Calculated properties

GaP(110) surface, 9.6 Å thick film; DFT (r2SCAN); ionization potential (IP): 5.60 eV [measured: ionisation energy = 6.01 eV ((110) face)]
chalcopyrite AlCuTe<sub>2</sub>(110) surface, 4.2 Å thick film; hybrid DFT (HSE06); ionization potential (IP): 5.97 eV